DFT results

Formula & Space group & System & Method & Remark & Result & measured \\
\hline
Ba2PoMnO6 & Fm-3m & - & r2SCAN0 & not the ground state & largest atomic spin magnetic moment 3.142 μ_B & - \\
HfMnO4 & P2/c & - & SCAN+rVV10 & not the ground state & largest atomic spin magnetic moment 2.691 μ_B & - \\
Pb2FeNbO6 & Fm-3m & - & hybrid DFT (HSE06) & - & largest atomic spin magnetic moment 4.239 μ_B & PbFe0.5Nb0.5O3 (alloy, rhombohedral perovskite, R3): ordered moment = 2.55 μB (polycrystal, for Fe, 4.2 K, neutron diffraction) \\
MgMn5Se6 & P-62m & - & v2-sregTM & - & largest atomic spin magnetic moment 4.417 μ_B & - \\
KFeMo2O8 & P-3m1 & - & DFT (r2SCAN) & - & largest atomic spin magnetic moment 4.076 μ_B & - \\
MoMnGaC & P6_3mc & - & hybrid DFT (HSE06) & - & largest atomic spin magnetic moment 3.191 μ_B & - \\
Fe4AsPO11 & P1 & - & DFT (r2SCAN) & not the ground state & largest atomic spin magnetic moment 4.185 μ_B; mixing energy relative to Fe4As2O11 and Fe4P2O11 in the P-1 structure 4.357 meV per atom & - \\
RbGeVCl6 & P312 & - & DFT-PBEsol & - & largest atomic spin magnetic moment 1.865 μ_B & - \\
GdCuO2 & - & (11-20) slab, thickness t ≈ 7 Å (ordered-cell indices), Co substitution at the outermost Gd sites & hybrid DFT (HSE06) & - & largest atomic spin magnetic moment 6.937 μ_B & - \\
BaRuPtO6 & P312 & (11-20) surface, 5.3 Å thick & DFT-PBEsol & - & largest atomic spin magnetic moment 0.529 μ_B & - \\
ScIn2CrO6 & R3 & Sn_{In} (site 2 of 2), 1 out of 8 & DFT (r2SCAN) & - & largest atomic spin magnetic moment 2.571 μ_B & - \\
α-Sr2VO4 & I4/mmm & (001) surface, 12.6 Å film & DFT-PBEsol & doubtful: differences from other cells or methods may come from unequal k-meshes, smearings or other settings & largest atomic spin magnetic moment 0.515 μ_B & - \\
SrHOBr & P6_3mc & N_{O}, 1 out of 8 & hybrid DFT (HSE06) & doubtful: differences from other cells or methods may come from unequal k-meshes, smearings or other settings & largest atomic spin magnetic moment 0.587 μ_B & - \\
CoNiCr4S8 & I-4m2 & - & hybrid DFT (HSE06) & doubtful & largest atomic spin magnetic moment 2.901 μ_B & - \\
CuPbF6 & P-1 & - & LDA+U & - & largest atomic spin magnetic moment 0.781 μ_B & - \\
CuMnZrS4 & Imma & - & HISS & - & largest atomic spin magnetic moment 4.261 μ_B & - \\
orthorhombic perovskite CaRuO3 & - & (001) surface, 7.9 Å thick & r2SCAN+rVV10 & doubtful: the result may have an error that comes from the set-up or the analysis & largest atomic spin magnetic moment 1.253 μ_B & - \\
Mg24CSe23 & R3 & - & DFT-PBEsol & - & largest atomic spin magnetic moment 1.078 μ_B & - \\
Ac2MnO2Se2 & P-1 & - & SCAN & - & largest atomic spin magnetic moment 4.423 μ_B & - \\
Mg2PbMnO6 & R3 & - & r2SCAN+rVV10 & - & largest atomic spin magnetic moment 2.655 μ_B & - \\
CrGaB2O6 & R-3 & - & DFT-PBEsol & - & largest atomic spin magnetic moment 2.804 μ_B & - \\
CuCr2O4 & I4_1/amd & - & hybrid DFT (HSE06) & doubtful & largest atomic spin magnetic moment 2.866 μ_B & ordered moment = 2.61 μB (for Cr, the total of its ferrimagnetic and antiferromagnetic components, at 2 K, by neutron diffraction, on a powder) \\
Fe2C & - & (010) film, about 10 Å thick, with Cr for the outermost Fe & DFT-PBEsol & doubtful: differences from other cells or methods may come from unequal k-meshes, smearings or other settings & largest atomic spin magnetic moment 2.385 μ_B & - \\
CoSnF6 & R-3 & (10-10) surface, 6.0 Å thick & DFT-PBEsol & - & largest atomic spin magnetic moment 2.619 μ_B & - \\
CsClF2 & C2/m & neutral Cl_{i}, supercell of 32 atoms & DFT (r2SCAN) & doubtful & largest atomic spin magnetic moment 0.540 μ_B & - \\
TiCr2Te6 & C2/m & - & HISS & - & largest atomic spin magnetic moment 3.430 μ_B & - \\
Ga4P3Sb & I-42m & neutral V_{Sb}, supercell of 32 atoms & MS0 & - & largest atomic spin magnetic moment 0.074 μ_B & - \\
CaI2 & R-3m & Se_{I}, 1 out of 24 & BEEF-vdW & doubtful: differences from other cells or methods may come from unequal k-meshes, smearings or other settings & largest atomic spin magnetic moment 0.447 μ_B & - \\
CrCdO6I & P312 & - & AM05 & not the ground state & largest atomic spin magnetic moment 2.265 μ_B & - \\
K3Ni2F7 & I4/mmm & - & r2SCAN-L & not the ground state & largest atomic spin magnetic moment 1.754 μ_B & - \\
GdSeO3Cl & Pnma & (010) surface, 3.5 Å film & PBEsol+SOC & - & largest atomic spin magnetic moment 6.727 μ_B; largest orbital moment magnitude on any atom 0.020 μ_B & - \\
cubic perovskite SrSiO3 & - & Ir_{Si}, 1 out of 8 & hybrid DFT (HSE06) & doubtful: differences from other cells or methods may come from unequal k-meshes, smearings or other settings & largest atomic spin magnetic moment 0.618 μ_B & - \\